r2SCAN+rVV10 gives BaTlPbBi [#47] a theoretical band gap of 0.00 eV.
HSE06 gives LiScTe2 [#156] a theoretical band gap of 1.53 eV.
r2SCAN gives KCuThS3 [#63] a theoretical band gap of 2.26 eV. As measured, KCuThS3 (Cmcm) has a band gap of 2.95 eV (optical measurement).
DD-r2SCANH with spin-orbit coupling gives Ca3PbS4 [#65] a theoretical band gap of 3.44 eV.
HSE06+D3 predicts that YBr3 [Cmcm] has a theoretical band gap of 3.69 eV.
r2SCAN predicts that Ni3Be2Si4 [#139] has a theoretical band gap of 0.00 eV.
DD-r2SCANH with spin-orbit coupling predicts that NaMg2InS4 [Cmmm] has a theoretical band gap of 3.63 eV.
r2SCAN gives Ca2HoBiO6 [#146] (remark: 4f levels left out) a theoretical band gap of 2.69 eV.
r2SCANh predicts that LiNi2FeO4 [#139] has a theoretical band gap of 2.92 eV.
r2SCAN predicts that Sr2(CO3)F2 [#8] has a theoretical band gap of 4.99 eV.
r2SCAN+rVV10 gives Rb2AgInBr6 [#225] a theoretical band gap of 0.67 eV.
r2SCAN predicts that BaAu2S2 [#141] has a theoretical band gap of 1.90 eV. In experiments on it, the optical gap is 2.49 eV (at an unstated temperature).
HSE06+D3 predicts that β-HgS [F-43m] has a theoretical band gap of 0.43 eV. As measured, HgS (F-43m) has an optical gap of 0.54 eV (film, absorption edge from transmission and reflection).
HSE06 gives BaCuSbSe3 [P21/m] a theoretical band gap of 1.24 eV.
r2SCAN+rVV10 predicts that Na2PtTe [Cmcm] has a theoretical band gap of 0.00 eV.
HSE06 predicts that Rb2Li2GeO4 [#2] has a theoretical band gap of 5.23 eV.
HSE06 predicts that rubidium aluminate [#122] has a theoretical band gap of 5.73 eV.
HSE06 gives Cs2GeBrCl3 [#39] a theoretical band gap of 2.86 eV.
HSE06 predicts that Ca3Sc2Ti3O12 [Ia-3d] has a theoretical band gap of 5.76 eV.
HSE06 predicts that Ca2ZrTiO6 [#146] has a theoretical band gap of 5.64 eV.
r2SCAN+rVV10 gives Cu3SeS2 [#63] a theoretical band gap of 0.00 eV.
r2SCAN gives RhNb3Se6 [#182] a theoretical band gap of 0.00 eV.
HSE06 predicts that Ca2(CN2)F2 [P21/m] has a theoretical band gap of 5.11 eV.
r2SCAN gives Cs3GaWO6 [P2/m] a theoretical band gap of 3.82 eV.